{"compound": "SnAlMg4(101)", "space_group": "P4/mmm, tetragonal", "system": "15.4 Å film", "method": "MS-B86bl", "remark": "doubtful", "electronic density of states near the Fermi level (within about 0.2 eV) [states/eV per atom]": 0.339}
{"compound": "UPdSn", "space_group": "P63/mmc", "expt.": "UPdSn (antiferromagnetic phase, P63mc): ordered moment 2 μB (for U)", "method": "PBEsol+D3(BJ)", "electronic density of states near the Fermi level (within about 0.2 eV) [states/eV per atom]": 1.400, "near-EF spin polarization [%]": 52.15, "largest local spin magnetic moment μ_spin [μB]": 2.168}